Computed values

Crystal	Symmetry	System	Theory	Result	lab value
Rh	Fm-3m	-	DFT-PBE	density of states within about 0.2 eV of the Fermi level 1.363 states/eV per atom; mean Fermi velocity 5.881 10⁵ m/s; shear modulus (Hill average) 152.4 GPa; Young's modulus (Hill average) 381.9 GPa; elastic constant C11 411.2 GPa; elastic constant C12 181.3 GPa	shear modulus 147 GPa (fcc, 298 K, annealed), Young's modulus 380 GPa (fcc, 298 K, annealed), C11 412.6 GPa (single crystal, 300 K), C12 194 GPa (fcc, 300 K)
GeZrCSn	Pmm2	-	DFT-PBE	density of states within about 0.2 eV of the Fermi level 0.506 states/eV per atom; mean Fermi velocity 4.277 10⁵ m/s	-
D0a NbNi₃	-	+1.5% (001) biaxial strain	DFT-PBE	density of states within about 0.2 eV of the Fermi level 0.667 states/eV per atom	-
AgCu4NiSn2	Amm2	-0.5% biaxial strain in the (100) plane	DFT-PBEsol	density of states within about 0.2 eV of the Fermi level 0.378 states/eV per atom; mean in-plane stress, positive in tension -0.867 GPa	-
ScGe2BiO6	Amm2	-	DFT-PBEsol	density of states within about 0.2 eV of the Fermi level 0.467 states/eV per atom	-
Ti₂Co₂NiSi₄	P3m1	+1.5% (112̄0) biaxial strain	DFT-PBEsol	density of states within about 0.2 eV of the Fermi level 0.506 states/eV per atom; energy relative to the unstrained cell 4.385 meV/atom; mean in-plane stress, positive in tension 3.468 GPa	-
fcc Cu	-	-	BLYP	density of states within about 0.2 eV of the Fermi level 0.294 states/eV per atom; mean Fermi velocity 11.46 10⁵ m/s; Drude plasma energy (mean over directions) 9.076 eV; resistivity times mean free path, ρλ (mean over directions) 6.910 10⁻¹⁶ Ω m²	plasma energy 9 eV (approximate, Drude plasma energy)
δ′-NbN	P63/mmc	-0.5% biaxial strain in the (0001) plane	DFT-PBE	density of states within about 0.2 eV of the Fermi level 0.193 states/eV per atom; mean Fermi velocity 4.693 10⁵ m/s; energy relative to the unstrained cell 1.253 meV/atom; mean in-plane stress, positive in tension -3.768 GPa	-